Computed values

formula	symmetry	case	method	remark	result	experimental value
In3AlP4	P-4m2	-	PET-OMAD-S+D3(BJ) (machine-learned potential)	-	elastic tensor component C44 43.77 GPa; νH 0.309; empirically estimated Vickers hardness 4.892 GPa; isotropic aggregate VP 5.163 km s⁻¹; polycrystalline transverse sound velocity 2.715 km s⁻¹; θD from elastic constants 316.1 K	-
V2MnCoP2	R3m	-	MACE-MPA-0 (machine-learned potential)	-	elastic tensor component C44 51.66 GPa	-
MgZnSi2O6	R3	-	PET-OMAD-S (machine-learned potential)	-	elastic tensor component C44 66.81 GPa	-
Cd2SeTe	P3m1	-	PET-MAD-S 1.6+D3(BJ) (machine-learned potential)	-	elastic tensor component C44 4.79 GPa; νH 0.412; isotropic aggregate VP 3.076 km s⁻¹; polycrystalline transverse sound velocity 1.187 km s⁻¹; θD from elastic constants 127.0 K	-
rock salt TiN	Fm-3m	-	DFT (PBE)	-	elastic tensor component C44 160.1 GPa	C44 163 GPa (cubic)
La2TiNiO6	P4/mmm	-	CHGNet 0.3.0 (machine-learned potential)	-	elastic tensor component C44 28.28 GPa; νH 0.356; isotropic aggregate VP 5.986 km s⁻¹; polycrystalline transverse sound velocity 2.832 km s⁻¹; θD from elastic constants 412.1 K	-
GaAlSbBi	P3m1	-	PW91	doubtful	elastic tensor component C44 19.54 GPa; νH 0.271; isotropic aggregate VP 3.628 km s⁻¹; polycrystalline transverse sound velocity 2.034 km s⁻¹; θD from elastic constants 212.2 K	-
rock salt SrO	-	-	revPBE+D3(BJ)	-	elastic tensor component C44 52.92 GPa	C44 59.5 GPa (single crystal, 200 K)
La3PrO4Cl4	I4mm	-	MACE-MPA-0 (machine-learned potential)	-	elastic tensor component C44 22.32 GPa; νH 0.312; isotropic aggregate VP 4.515 km s⁻¹; polycrystalline transverse sound velocity 2.359 km s⁻¹; θD from elastic constants 292.2 K	-
MnCoPt3Ni3	P-4m2	-	PET-OMat-S (machine-learned potential)	-	elastic tensor component C44 104.8 GPa; νH 0.300; isotropic aggregate VP 4.563 km s⁻¹; polycrystalline transverse sound velocity 2.439 km s⁻¹; θD from elastic constants 344.1 K	-
GaBAs2	P-4m2	on the lattice of GaBP2	PET-OMAD-S (machine-learned potential)	-	elastic tensor component C44 62.12 GPa; νH 0.357; isotropic aggregate VP 6.224 km s⁻¹; polycrystalline transverse sound velocity 2.932 km s⁻¹; θD from elastic constants 394.8 K	-
NiO	R-3m	-	DFT (PBEsol)	-	elastic tensor component C44 103.7 GPa; maximum atom-resolved spin moment 1.263 μ_B; νH 0.346; isotropic aggregate VP 6.790 km s⁻¹; polycrystalline transverse sound velocity 3.296 km s⁻¹; θD from elastic constants 535.2 K	ordered moment 1.8 μB (NaCl type, rhombohedrally distorted, for Ni), Poisson's ratio 0.28 (single crystal, 298 K, Voigt-Reuss-Hill average of measured pseudocubic elastic constants), longitudinal speed of sound 6.58 km/s (trigonal, single crystal, 296 K, Hill average from single-crystal constants, ultrasonic pulse), transverse speed of sound 3.614 km/s (trigonal, single crystal, 300 K, Hill average from single-crystal constants, ultrasonic pulse), Debye temperature 579.2 K (trigonal, single crystal, 296 K, from elastic constants, ultrasonic pulse)
La2CoNbS6	P4/mmm	-	MACE-MPA-0 (machine-learned potential)	-	elastic tensor component C44 15.28 GPa	-
CuZnO2	P3m1	-	MACE-MPA-0 (machine-learned potential)	-	elastic tensor component C44 20.02 GPa; νH 0.409; isotropic aggregate VP 5.360 km s⁻¹; polycrystalline transverse sound velocity 2.102 km s⁻¹; θD from elastic constants 309.3 K	-
Cu3Au5	I4/mmm	-	EAM (force field)	-	elastic tensor component C44 68.13 GPa; νH 0.404; isotropic aggregate VP 4.034 km s⁻¹; polycrystalline transverse sound velocity 1.623 km s⁻¹; θD from elastic constants 223.7 K	-
SiC	R-3m	-	GFN1-xTB (tight binding)	-	elastic tensor component C44 102.5 GPa	-
FeVN2	R-3m	-	MACE-MPA-0 (machine-learned potential)	doubtful: it relaxed to a cell whose proportions differ from the given one's by over 8%	elastic tensor component C44 67.43 GPa; νH 0.418; isotropic aggregate VP 7.071 km s⁻¹; polycrystalline transverse sound velocity 2.657 km s⁻¹; θD from elastic constants 440.8 K	-
PtOTe	P3m1	-	rVV10	-	elastic tensor component C44 6.43 GPa	-
L12 Pt3Sn	Pm-3m	-	DFT (PBE)	-	elastic tensor component C44 67.67 GPa; direction-averaged Drude plasma frequency 2.230 eV; product of resistivity and electron mean free path, averaged over directions 32.27 10⁻¹⁶ Ω m²; νH 0.363; isotropic aggregate VP 3.997 km s⁻¹; polycrystalline transverse sound velocity 1.851 km s⁻¹	-
Sn3GeO8	R-3	-	rigid-ion Morse (force field)	-	elastic tensor component C44 114.3 GPa; νH 0.277; isotropic aggregate VP 7.524 km s⁻¹; polycrystalline transverse sound velocity 4.179 km s⁻¹; θD from elastic constants 632.2 K	-
ScInGa2O6	R3	-	MACE-MPA-0 (machine-learned potential)	-	elastic tensor component C44 69.90 GPa; νH 0.319; isotropic aggregate VP 6.844 km s⁻¹; polycrystalline transverse sound velocity 3.531 km s⁻¹; θD from elastic constants 525.1 K	-
Ba2PbSnO6	P4/mmm	-	MACE-MPA-0 (machine-learned potential)	-	elastic tensor component C44 59.79 GPa; νH 0.260; isotropic aggregate VP 5.266 km s⁻¹; polycrystalline transverse sound velocity 2.999 km s⁻¹; θD from elastic constants 397.6 K	-
KSn2AsBr2	P-6m2	-	r2SCAN meta-GGA	-	elastic tensor component C44 16.80 GPa; νH 0.321; isotropic aggregate VP 3.215 km s⁻¹; polycrystalline transverse sound velocity 1.652 km s⁻¹; θD from elastic constants 175.1 K	-
In4GaSb5	R3m	-	PET-OMat-S (machine-learned potential)	-	elastic tensor component C44 15.86 GPa	-